First-principles data

Q: What does PBE give for the (110) surface of Heusler MnCo2Ti [Fm-3m, No. 225] (6.2 Å slab) (remark: doubtful)?
A: The magnetic moment is 1.13 μB/atom.

Q: What does r2SCANh give for SnGeS3Se [P1, No. 1]?
A: The theoretical widest gap in the density of states around EF is 2.943 eV and the theoretical energy gap between occupied and unoccupied states is 2.943 eV.

Task: estimate the LAK result for a neutral W monovacancy in WZrC [P3m1, No. 156] (relative to the pure elements, supercell of 27 atoms) (remark: doubtful: it includes the strain energy of another functional's geometry).
Answer: ΔEf 3.71 eV

Q: What does r2SCAN give for SnGeSi2O8 [Imm2, No. 44]?
A: The directionally averaged hole effective mass (harmonic mean) is 1.354 m_0 and the highest Γ-point phonon frequency of the simulation cell is 914.5 cm⁻¹.

Q: What does r2SCAN give for a neutral Ag vacancy in RbAgF3 [Pm-3m] (35-atom cell)?
A: The average outward breathing displacement of the defect's nearest neighbours is 0.206 Å and the largest host-atom relaxation distance is 0.228 Å.

Q: What does rev-vdW-DF2 give for Sn2Ge2S3Te [Pm, No. 6]?
A: The volume is 24.9 Å³/atom.

Q: What does rVV10 give for a neutral Ga self-interstitial in Ga3TlGe4Te4 [P1, No. 1] (periodic cell with 24 atoms)?
A: The largest host-atom relaxation distance is 0.164 Å.

Q: What does r2SCAN+rVV10 give for a sheet of alpha-TiBr3 (1 ML)?
A: The magnetic moment is 0.25 μB/atom.

Task: estimate the PBE+D4 result for Li3PSe4 [I-42m].
Answer: formation energy per atom -0.71 eV/atom

Task: estimate the r2SCAN+D3(BJ) result for a sheet of InSbSTe2 [R3m, No. 160] (1 ML).
Answer: cleaving energy 0.35 J/m^2

Q: What does PBE give for the (0001) surface of C40 TaSi2 [P6222, No. 180] (13.2 Å slab)?
A: The electron work function is 4.21 eV.
In the lab, TaSi2 (P6222) shows a work function of 4.71 eV (298 K).

Task: estimate the vdW-DF-cx result for neutral interstitial H in ordered W0.5Mo0.5Se2 [P-6m2, No. 187] (periodic cell with 24 atoms).
Answer: theoretical widest gap in the density of states around EF 0.696 eV and theoretical energy gap between occupied and unoccupied states 0.000 eV
In the lab, W0.5Mo0.5Se2 (monolayer, P63/mmc) shows an optical gap of 1.57 eV (monolayer, 300 K, photoluminescence).

Task: estimate the r2SCAN result for Ga4AlBi5 [Cm].
Answer: average DOS within approximately ±0.4 eV of the Fermi level 0.062 states/eV per atom

Q: What does optB88-vdW give for a P dopant on a Te site (site 4 of 4) in ordered W0.5Mo0.5Te2 [P21/m, No. 11] (6.25% P substitution)?
A: The average DOS within approximately ±0.4 eV of the Fermi level is 0.327 states/eV per atom.

Q: What does rVV10 give for orthorhombic GeS?
A: The theoretical direct band gap is 1.369 eV.
Experiment gives it a smallest direct gap of 1.6 eV (single crystal, room-temperature absorption).

Q: What does PBEsol give for a Si dopant on an In site in ZnGaInO4 [R3m, No. 160] (substituted fraction x = 1/4)?
A: The lattice parameter a is 3.273 Å, the c lattice constant is 25.66 Å, the average distance from the dopant site to its 6 nearest neighbors is 1.862 Å and the lattice volume change on a per-atom basis is -3.187 %.

Task: estimate the PBE result for the (10-10) surface of Ga2Ca [P63/mmc, No. 194] (15.7 Å slab).
Answer: average nearest-neighbour interatomic distance 2.832 Å, film thickness (nucleus to nucleus) 14.65 Å and shortest interatomic contact 2.663 Å

Task: estimate the PBEsol result for a (100) film of Al2Ga2P3Cl3 (about 10 Å thick, orientation given in the ordered crystal's axes, with arsenic in place of the outermost phosphorus).
Answer: electron affinity 4.05 eV

Q: What does PBEsol give for NaH3SO5 [Cc]?
A: The volume is 10.8 Å³/atom.
Experimentally, it has a volume of 10.83 Å³/atom (diffraction).

Q: What does WC give for the (11-20) surface of ordered Mg0.5Zn0.5O [P3m1, No. 156] (9.8 Å slab)?
A: The electron affinity is 3.67 eV.

Q: What does r2SCAN give for a sheet of Janus SnSSe [P3m1, No. 156] (number of layers: 4)?
A: The electron band mass is 0.36 m_0.

Task: estimate the LDA result for Zr3HfSr2Ba2O12 [P4mm, No. 99] (remark: doubtful: it includes the strain energy of another functional's geometry).
Answer: formation energy per atom -3.88 eV/atom

Q: What does LDA give for ZrHf2S3Se3 [Cm, No. 8] (remark: doubtful)?
A: The electron band mass is 0.47 m_0.

Task: estimate the PET-OMAD-S (machine-learned potential) result for WMoN2 [P3m1].
Answer: shear modulus (VRH average) 64.70 GPa, VRH-averaged elastic modulus E 179.9 GPa, C11 306.1 GPa, C12 197.8 GPa, C13 255.9 GPa and C33 619.2 GPa